Simulation summary

- Gd₂BaS₄ (Pnma): HSE theoretical band gap 2.66 eV
- InSbSe (C2/m): r²SCAN theoretical band gap 0.18 eV
- AlLa (Cmcm): r²SCAN theoretical band gap 0.00 eV [experimental value: band gap 0 eV (a metal, no gap)]
- ErBO3 (C2/c): r2SCANh (remark: 4f levels left out) theoretical band gap 7.17 eV
- Ni₃Np₂Si₅ (Ibam): r²SCAN theoretical band gap 0.00 eV
- Ti₂Si₂O₇ (C2/m): r2SCAN+rVV10 theoretical band gap 1.02 eV
- α-Ga₂O₃ (R3̄c): PBE0 theoretical band gap 5.36 eV [experimental value: band gap 5.1 eV (α, corundum)]
- GaHf₄Ge (I422): r²SCAN theoretical band gap 0.00 eV
- Ra2ZrS4 (I4/mmm): HSE theoretical band gap 1.50 eV
- Ag3AsS4 (Pmn21): HSE06+D3 theoretical band gap 1.73 eV
- Be₂ZnSe₃ (Imm2): HSE theoretical band gap 3.39 eV
- LaV3O9 (P21/m): DD-r2SCANH with spin-orbit coupling theoretical band gap 5.03 eV
- GaZnPS (R3m): HSE theoretical band gap 2.78 eV
- soluble anhydrite (CaSO₄) (P6₂22): r²SCAN theoretical band gap 6.54 eV
- InAg₂BSe₄ (I4̄): G0W0 with spin-orbit coupling theoretical band gap 1.55 eV
- ZnCu₂SiSeS₃ (P1): DD-r2SCANH with spin-orbit coupling theoretical band gap 2.86 eV
- CaSiO₃ (R3̄m): HSE theoretical band gap 7.02 eV
- WY₆O₁₂ (R3̄): G0W0 with spin-orbit coupling theoretical band gap 5.08 eV
- SrSeO₄ (P2₁/c): an optimally tuned hybrid with spin-orbit coupling theoretical band gap 7.61 eV
- Sc₄C₃ (I4̄3d): GW (G₀W₀@r2SCAN) theoretical band gap 0.99 eV
- MoSb₁₄O₂₄ (P1): HSE theoretical band gap 4.17 eV
- Li5Cu(PO4)2 (Pm): HSE theoretical band gap 4.14 eV
- antifluorite K₂S: HSE theoretical band gap 3.36 eV
- B-Nb₂O₅: DD-r2SCANH with spin-orbit coupling theoretical band gap 4.51 eV [experimental value: Nb2O5 (orthorhombic T-phase, Pbam): band gap 3.42 eV (powder, UV-vis spectroscopy)]
- Sc4Se3S2 (C2/m): GGA-PBEsol theoretical band gap 0.00 eV
- Zn₃LuP₃ (P6₃/mmc): HSE theoretical band gap 0.99 eV
- Sn₂O₃ (R3̄): r²SCAN theoretical band gap 2.95 eV
- Th₄SiAs₃ (P2/c): r2SCAN+rVV10 theoretical band gap 0.00 eV
- orthorhombic K₃SbS₄: HSE theoretical band gap 3.40 eV
- MgCN₂ (R3̄m): DD-r2SCANH theoretical band gap 6.60 eV
- Sc₄BiTe₃ (P6̄m2): r2SCAN+rVV10 theoretical band gap 0.00 eV
- Ba₃Si₂As₄ (C2/c): DD-r2SCANH with spin-orbit coupling theoretical band gap 1.51 eV